Calculated properties

* Cr2O5·H2O (P1): DFT-r2SCAN density 3.03 g/cm³, cohesive energy 4.43 eV/atom
* LaCs3Br6 (C2/c): r2SCAN+rVV10 net moment 0.00 μB per atom
* Cs2CaZr2F12 (R-3m): DFT-r2SCAN volume 19.7 Å³ per atom
* ScRhGa5 (P4/mmm): DFT-r2SCAN volume 16.8 Å³ per atom
* antiperovskite PbSr3O (Pm-3m): DFT-r2SCAN density 5.85 g/cm³, energy above competing phases -46 meV/atom, cohesive energy 3.88 eV/atom
* VRb3F5 (P4/mmm), double counting: following, kelvin: 600: PBEsol+DMFT at 600 K magnetic ions' share of the states at the poorer edge of the gap by DMFT, taken as 0 if there is no gap or a wide band sets it 0.0 %
* InSiI5 (P21/m): r2SCAN+rVV10 calculated band gap 2.69 eV
* BaPd4Ge4 (I4/m): DFT-r2SCAN net moment 0.00 μB per atom
* NbKTeO6 (Imma): r2SCAN+rVV10 density 4.39 g/cm³, energy above competing phases -53 meV/atom, cohesive energy 5.11 eV/atom
* Al2Si2O5F4 (P1): DFT-r2SCAN energy of formation -3.38 eV per atom
* XeF4 (P21/c): r2SCAN+D4 density 4.23 g/cm³ [observed: density 4.04 g/cm³ (solid, 298 K)]
* Co3RbO6 (C2/m): r2SCAN+U largest atomic moment 1.05 μB, magnetisation 0.00 T, lead of parallel spins over the best other order -18 meV per magnetic atom
* NiMgO3 (C2/m): r2SCAN+U net moment 0.00 μB per atom
* chalcopyrite AlAgSe2: DFT-HSE06 calculated least direct gap 2.30 eV, density 4.90 g/cm³, energy above competing phases -75 meV/atom [observed: band gap 2.55 eV, density 5.07 g/cm³ (chalcopyrite, X-ray)]
* InCsTe2 (I4/mcm): DFT-r2SCAN density 5.15 g/cm³, energy above competing phases 14 meV/atom, cohesive energy 2.83 eV/atom
* Pt2PbO6 (Pnnm), no spin: DFT-r2SCAN volume 12.3 Å³ per atom
* Nb4BeTe2Cl2 (I4/mmm): r2SCAN+rVV10 density 5.65 g/cm³, energy above competing phases 24 meV/atom, cohesive energy 5.08 eV/atom, states at Fermi level 0.35 per eV per atom
* CuCs2O2 (P42/mbc): DFT-r2SCAN largest atomic moment 0.58 μB, magnetisation 0.00 T, lead of parallel spins over the best other order -7 meV per magnetic atom
* AlMg2KSe4 (I-42m): DFT-HSE06 calculated band gap 2.98 eV
* MnAlSi (I4mm): DFT-r2SCAN energy of formation -0.29 eV per atom
* tetragonal CrRbF3 perovskite: r2SCAN+U calculated least direct gap 2.15 eV
* InFeCo2Se4 (I212121): DFT-r2SCAN largest atomic moment 3.15 μB, magnetisation 0.00 T, size of the spin polarisation at Fermi level 0.0 %, lead of parallel spins over the best other order -77.5 meV per magnetic atom
* TcCuAc2O6 (P21/c): r2SCAN+rVV10 energy of formation -2.64 eV per atom
* Na2SiAs2 (Ibam): DFT-PBE calculated least direct gap 0.95 eV